Simulation summary

B6NP5 (space group Pmm2, No. 25) | GFN1-xTB (tight binding) | elastic Debye temperature θD: 902.5 K
mercury zinc telluride HgZn2Te3 (space group P3m1, No. 156) | DFT (PBEsol) | polycrystalline shear modulus in the Voigt-Reuss-Hill approximation: 19.51 GPa | Young's modulus (Voigt–Reuss–Hill average): 51.38 GPa | elastic tensor component C11: 75.61 GPa | elastic tensor component C12: 32.76 GPa | elastic tensor component C13: 29.66 GPa
rhombohedral barium bismuthate (space group R-3, No. 148), -1.6% [0001] uniaxial strain | r2SCAN meta-GGA | avg. transverse strain εT: 0.447 %
palladium silicide (space group P4/nmm, No. 129) | r2SCAN meta-GGA | electrical resistivity at 300 K: 20 μΩ·cm; vs experimental value: Pd2Si (P-62m): resistivity = 30 μΩ cm (single crystal, high-purity bulk)
ScBiO4 (space group Cmmm) | DFT-LDA | formation energy per atom: -2.3 eV/atom
Al2GaBSb4 (space group P3m1, No. 156) | DFT (PBEsol) | D(E) averaged from about 0.2 eV below to about 0.2 eV above EF: 0.053 states/eV per atom | polycrystalline shear modulus in the Voigt-Reuss-Hill approximation: 32.11 GPa | Young's modulus (Voigt–Reuss–Hill average): 81.57 GPa | elastic tensor component C11: 101.0 GPa | elastic tensor component C12: 38.24 GPa | elastic tensor component C13: 29.59 GPa
NaGaAs (space group C2/m), +1.12% shear strain between [001] and [010] | DFT (PBEsol) (remark: without LO-TO splitting) | maximum zone-center phonon frequency (no LO-TO splitting): 261 cm^-1
intermetallic Li2MgZnBi2 (space group P-4m2, No. 115), at the lattice parameters of Li2MgZnSb2 | DFT-LDA | minimum optical phonon frequency ω_min at the Γ point (imaginary modes negative): 33.88 cm^-1
HgSiN2 (space group I-42d, No. 122) | r2SCAN meta-GGA | formation energy per atom: -0.4 eV/atom
zinc indium selenide (space group P-42m, No. 111), biaxially strained by +2% in the (001) plane, cell otherwise fixed | GW (G0W0@r2SCAN) | calculated band-gap energy: 1.9 eV; vs experimental value: unstrained ZnIn2Se4 (phase not stated): band gap = 1.82 eV (one of three discrepant reported values)
In2NbVO8 (space group P2) | DFT (PBEsol) (remark: doubtful) | direction-averaged hole mass mh (harmonic mean): 1.270 m₀
barium ruthenium iridium arsenide BaRuIrAs2 (space group I-4m2, No. 119) | DFT-LDA | formation energy per atom: -0.7 eV/atom
MoSi2C3 (space group I-4m2, No. 119) | PBEsol+DMFT | largest screened d-shell local moment in the paramagnetic phase: 0.398 Bohr magnetons | largest instantaneous d-shell magnetic moment: 1.804 Bohr magnetons | quasiparticle mass enhancement: 1.298
intermetallic Y2Ir2In (space group Immm, No. 71), biaxially strained by +1.5% in the (100) plane | HSE06 hybrid DFT | calculated band-gap energy: 0.0 eV
zincblende mercury telluride, -1% [110] uniaxial strain | B3PW91 (remark: doubtful: the reference from which the result counts may be unsound) | E(ε) − E(0): -0.698 meV per atom
lanthanum lutetium tantalum oxide LaLuTa2O8 (space group C2, No. 5) | WC | direction-averaged hole mass mh (harmonic mean): 1.911 m₀
FeCu4S4 (space group I-42m), at 3 GPa | HSE06 hybrid DFT | D(E) averaged from about 0.2 eV below to about 0.2 eV above EF: 0.243 states/eV per atom | spin polarization P close to the Fermi level: 95.00 % | largest local spin magnetic moment μ_spin: 3.561 Bohr magnetons
tungsten dinitride (space group P-6m2, No. 187), biaxially strained by +2.4% in the (10-10) plane | r2SCAN+SOC | calculated lowest direct bandgap: 0.946 eV
intermetallic LaZnGa (space group Imm2, No. 44) | r2SCAN meta-GGA | D(E) averaged from about 0.2 eV below to about 0.2 eV above EF: 0.461 states/eV per atom | orientationally averaged unscreened plasma frequency: 1.666 eV | product of resistivity and electron mean free path, averaged over directions: 58.92 10⁻¹⁶ Ω m²
Fe6ZnGe (space group P4/mmm), +0.8% biaxial strain in the (001) plane | DFT-LDA | D(E) averaged from about 0.2 eV below to about 0.2 eV above EF: 0.654 states/eV per atom | spin polarization P close to the Fermi level: -2.71 % | largest local spin magnetic moment μ_spin: 2.352 Bohr magnetons
KAg2SbSe4 (space group I-42m) | DFT-LDA (remark: doubtful: it includes the strain energy of another functional's geometry) | formation energy per atom: -0.3 eV/atom
inverse perovskite AlSc3C | DFT (PBEsol) | longitudinal sound velocity vl (polycrystalline): 8.319 km/s | speed of sound (shear waves, polycrystal): 5.214 km/s | elastic Debye temperature θD: 653.8 K
CrSi2 (space group Fddd) | rev-vdW-DF2 | compression modulus: 197 GPa; vs experimental value: CrSi2 (P6222): bulk modulus = 172 GPa (single crystal)
intermetallic TiNi2Al (space group P4/mmm, No. 123) | r2SCAN meta-GGA | V/N: 13 Å³/atom
W3N2 (space group R-3m) | DFT (PBEsol) | c-axis resistivity–mean free path product: 35.28 10⁻¹⁶ Ω m²
Ru2Al3 (space group I4/mmm), -2% uniaxial strain along [100] | r2SCAN-L | D(E) averaged from about 0.2 eV below to about 0.2 eV above EF: 0.277 states/eV per atom | E(ε) − E(0): 4.677 meV per atom | stress along the uniaxial loading direction (positive for tension): -5.306 GPa
barium calcium oxide BaCa2O3 (space group Immm, No. 71) | HSE06 hybrid DFT | V/N: 16 Å³/atom
hexagonal cadmium telluride | HSE06 hybrid DFT | V/N: 35 Å³/atom; vs experimental value: CdTe (F-43m): volume = 34.01 Å³/atom (diffraction)
CaBaLi2SbAs (space group C2/m, No. 12) | DFT-LDA (remark: doubtful: it includes the strain energy of another functional's geometry) | formation energy per atom: -1.0 eV/atom
intermetallic Zr3AgZn2 (space group P4/mmm, No. 123) | r2SCAN meta-GGA (remark: without LO-TO splitting) | maximum zone-center phonon frequency (no LO-TO splitting): 184 cm^-1
Pt2CuB (space group Imma) | HSE06 hybrid DFT | D(E) averaged from about 0.4 eV below to about 0.4 eV above EF: 0.267 states/eV per atom
sodium gallium iodide Na3GaI4 (space group I4/mmm, No. 139) | PET-OMat-S (machine-learned potential) | formation energy per atom: -1.1 eV/atom